First-principles data

## O12Si3Sm2Sr3 in Ia-3d
r²SCAN results
remark: 4f moments left out
magnetic moment: 0.0 μB per atom

## Nb4BeB3 in Pmm2
r²SCAN results
magnetic moment: 0.0 μB per atom

## BiO6Sr2Ta in R3
r²SCAN results
clamped-ion permittivity ε∞ computed with the r2SCAN functional: 4.63

## Cu2MgS4Si in I-4
r²SCAN results
magnetic moment: 0.0 μB per atom

## Au3LiS2 in Pccm
r²SCAN+rVV10 results
magnetic moment: 0.0 μB per atom

## PV2 in Pmmn
r²SCAN results
formation energy from the elements: -0.9 eV per atom

## Zr14Nb2Fe3 in P6/mmm
r²SCAN results
formation energy from the elements: 0.0 eV per atom

## MnNaO2 in C2/c
r²SCAN results
ρ_calc: 4.34 g/cm³
E_hull (compound itself excluded from the hull): 39 meV atom⁻¹
atomisation energy per atom: 4.53 eV per atom
observed: MnNaO2 (β, Pmmn): density 4.2 g/cm³

## Cl7Nb3Se in P3m1
r²SCAN+rVV10 results
mean atomic volume: 23 Å^3/atom

## Ta5Te2W in P4mm
r²SCAN+rVV10, from the Fermi surface results
average plasma frequency: 2.62 eV

## Ga2Ni2SbZn in P-3m1
GGA-PBE results
theoretical bandgap: 0.0 eV

## Eu2O4Si in C2221
r²SCAN results
maximum local magnetic moment: 6.77 μB
Js: 1.61 T
FM stabilisation energy against the most favourable competing order: 8 meV per magnetic atom
observed: Eu2O4Si (P21/c): ordered moment 6.45 μB (for Eu, saturation magnetization per Eu ion); Eu2O4Si (orthorhombic, Pnma): saturation moment per atom 1.86 μB (single crystal, 0 K)

## BCa2Pd4 in I4/mmm
the learned potential PET-MAD, at its own relaxed structure and not DFT's results
mean atomic volume of the MLFF-optimized structure: 18.98 Å^3/atom
formation energy from a machine learning potential at its own optimized geometries: -0.499 eV per atom
energy relative to competing phases from a machine-learning potential at its own optimized geometries: 177 meV atom⁻¹